{"compound": "rock-salt NaF", "method": "PET-OMat-S (machine-learned potential)", "volume [A^3/atom]": 12.9, "experiment": "volume = 12.49 Å³/atom (341 K, diffraction)"}
{"compound": "4H-Ge", "method": "PBE", "volume [A^3/atom]": 24.0, "experiment": "Ge (Fd-3m): volume = 22.64 Å³/atom (298 K, diffraction)"}
{"compound": "FePb2TaO6", "space_group": "Fm-3m", "system": "+1% biaxial strain in the (111) plane", "method": "PET-OMat-S (machine-learned potential)", "volume [A^3/atom]": 12.9}
{"compound": "hexagonal Sn₃CuZr₅", "space_group": "P6₃/mcm, #193", "system": "+3% axial strain in the [0001] direction", "method": "PBEsol", "volume [A^3/atom]": 20.9}
{"compound": "tetragonal TlKI₂", "space_group": "P4/mmm, #123", "method": "PBE", "volume [A^3/atom]": 40.1}
{"compound": "SnO2", "space_group": "I4/m", "system": "-0.8% uniaxial strain along [001]", "method": "vdW-DF-cx", "volume [A^3/atom]": 15.7, "experiment": "unstrained SnO2 (P42/mnm): volume = 11.97 Å³/atom (diffraction)"}
{"compound": "hexagonal TiSiC₂", "space_group": "P6₃mc, #186", "method": "PBE", "volume [A^3/atom]": 11.8}
{"compound": "zinc-blende AlP", "space_group": "F-43m", "method": "r2SCAN+D3(BJ)", "volume [A^3/atom]": 20.2}
{"compound": "cubic CdCu", "space_group": "Pm3̄m, #221", "system": "+1% equibiaxial strain in (001)", "method": "PET-OMat-S (machine-learned potential)", "volume [A^3/atom]": 16.3}
{"compound": "Pb2SiGeN4", "space_group": "P3m1", "method": "PBE+D3(BJ)", "volume [A^3/atom]": 15.8}
{"compound": "cubic ScAuK₂Cl₆", "space_group": "Fm3̄m, #225", "method": "r²SCAN", "volume [A^3/atom]": 27.5}
{"compound": "GaAlN2", "space_group": "P3m1", "system": "+2% uniaxial strain along [0001]", "method": "PBEsol", "volume [A^3/atom]": 11.1}
{"compound": "rock-salt TiC", "space_group": "Fm-3m", "method": "PBE", "volume [A^3/atom]": 10.2, "experiment": "volume = 10.13 Å³/atom (diffraction)"}
{"compound": "rock-salt LaSe", "space_group": "Fm-3m", "method": "SCAN", "volume [A^3/atom]": 28.3, "experiment": "volume = 27.65 Å³/atom (diffraction)"}
{"compound": "K2Na3Br5", "space_group": "I4/mmm", "method": "r²SCAN", "volume [A^3/atom]": 30.6}
{"compound": "tetragonal ordered W₀.₇₅Mo₀.₂₅O₃", "space_group": "P4mm, #99", "system": "-0.8% equibiaxial strain in (001)", "method": "PBE", "volume [A^3/atom]": 14.3}